At the RPBE level, ordered Sr0.75Ca0.25Si2 in R32 shows a volume of 23.8 A^3/atom. At the PBE+D3 level, lithium indate in I4_1/amd shows a volume of 11.2 A^3/atom. According to PET-OMat-S (machine-learned potential), ruthenium metal (-0.8% (10-10) biaxial strain) has a volume of 13.6 A^3/atom. In the lab, unstrained Ru (P63/mmc) shows a volume of 13.55 Å³/atom (diffraction). At the vdW-DF2 level, Sr2TiFeO6 in Fm-3m (+3% uniaxial strain along [110]) shows a volume of 12.7 A^3/atom. According to rev-vdW-DF2, Ti2Sn3S5Se5 in P3m1 has a volume of 23.2 A^3/atom. According to PBE, BaSr2Ti3O9 in Cmmm has a volume of 12.5 A^3/atom. At the LDA level, InGaSe2 in P-6m2 shows a volume of 25.3 A^3/atom. According to PBE, Li2NbBiO6 in R3 has a volume of 12.3 A^3/atom. At the PET-OMAD-S (machine-learned potential) level, B2 LaMg shows a volume of 30.0 A^3/atom. Measurements on LaMg (Pm-3m) find a volume of 31.29 Å³/atom (diffraction). According to PBEsol, chalcopyrite copper gallium selenide (-0.8% (001) biaxial strain) has a volume of 21.6 A^3/atom. Measurements on unstrained CuGaSe2 (I-42d) find a volume of 21.76 Å³/atom (293 K, diffraction). According to LDA, ZrGe2SiSe8 in Imm2 (at 4 GPa) has a volume of 21.7 A^3/atom. According to SevenNet-0 (machine-learned potential), TiSi3O8 in C2 has a volume of 18.1 A^3/atom. According to SevenNet-0 (machine-learned potential), Cu2FeSnS4 in I-42m has a volume of 20.0 A^3/atom. As measured, it has a volume of 19.91 Å³/atom (diffraction). At the PBEsol level, CoAgAl2 in P4/mmm (-1.2% (001) biaxial strain) shows a volume of 13.6 A^3/atom. At the SCAN level, antifluorite Mg2Sn in Fm-3m (at 1.5 GPa) shows a volume of 24.9 A^3/atom. As measured, Mg2Sn (Fm-3m) at ambient pressure has a volume of 25.73 Å³/atom (diffraction). According to GFN1-xTB (tight binding), Ge11C in Cm has a volume of 22.3 A^3/atom. At the PBEsol level, MnFeGe4 in I422 shows a volume of 13.9 A^3/atom. According to EAM (force field), Pd3Fe in C2/m has a volume of 14.0 A^3/atom. According to GFN1-xTB (tight binding), SnSiGe2 in R3m (+1% biaxial strain in the (10-10) plane) has a volume of 25.8 A^3/atom. According to PBE, B2 rhodium aluminide (at 5 GPa) has a volume of 13.3 A^3/atom. At the PBE level, CoMn in C2/m shows a volume of 11.4 A^3/atom. According to PET-OMAD-S (machine-learned potential), MnP-type PdSi in Pnma (-1.5% biaxial strain in the (001) plane) has a volume of 14.3 A^3/atom. In the lab, unstrained PdSi (Pnma) shows a volume of 14.51 Å³/atom (diffraction). According to PW91, luzonite-type In0.75Ga0.25As in P-43m has a volume of 28.0 A^3/atom. According to PET-OMAD-S (machine-learned potential), ordered Ga0.25Al0.75Sb in Pmm2 (at 2 GPa) (remark: doubtful: it relaxed to a cell whose proportions differ from the given one's by over 8%) has a volume of 26.8 A^3/atom. According to PET-OMat-S (machine-learned potential), Cd2Mg3S4Te in R3m has a volume of 26.1 A^3/atom. According to PET-OMAD-S (machine-learned potential), Tl6VNbO8 in Amm2 has a volume of 19.3 A^3/atom. At the PET-OMat-S (machine-learned potential) level, HfRuCrN3 in I4mm shows a volume of 10.3 A^3/atom. At the PBEsol level, Hf3Ti2N5 in R-3m (-2.25% biaxial strain in the (0001) plane) shows a volume of 10.3 A^3/atom. At the PBEsol level, silicon dioxide in I-4m2 (+1.5% (100) biaxial strain) shows a volume of 21.5 A^3/atom. In experiments on unstrained SiO2 (P3221), the volume is 12.58 Å³/atom (298 K, diffraction). According to PBE, aluminium nitride (uniaxially strained by +2.4% along [11-20]) has a volume of 10.8 A^3/atom. When unstrained AlN (P63mc) is measured, the volume is 10.43 Å³/atom (diffraction). At the PBE level, orthorhombic barium titanium oxide (uniaxially strained by +4.5% along [100]) shows a volume of 13.5 A^3/atom. In experiments on unstrained BaTiO3 (Amm2), the volume is 12.87 Å³/atom (diffraction). According to SevenNet-0 (machine-learned potential), GaFeO3 in R-3 has a volume of 10.3 A^3/atom.